## Y2Sc2AlN5 (R3m), C substituting for N (next to 3 Al and 3 Y), 20% C
DFT-PBEsol results
cell length a: 3.248 Å
c: 39.90 Å
mean dopant-site bond length (CN = 6): 2.326 Å
atomic volume change ΔΩ/Ω0: 2.619 %

## rhombohedral Al4C5HfZr (R3m), N_C center (site 4 of 5), 20% N doping
DFT-PBEsol results
cell length a: 3.304 Å
c: 40.15 Å
mean dopant-site bond length (CN = 5): 2.044 Å
atomic volume change ΔΩ/Ω0: -2.502 %

## hexagonal rhodium monoboride (P63/mmc)
DFT-PBEsol results
cell length a: 3.366 Å
c: 4.094 Å
observed: a = 3.309, c = 4.224 Å (hexagonal)

## rhombohedral Al2Li3 (R-3m)
DFT-PBE results
cell length a: 4.459 Å
c: 14.15 Å
density: 1.529 g/cc
mean nearest-neighbor separation: 2.734 Å
shortest interatomic distance: 2.719 Å
observed: a = 4.482, c = 14.18 Å (powder X-ray diffraction)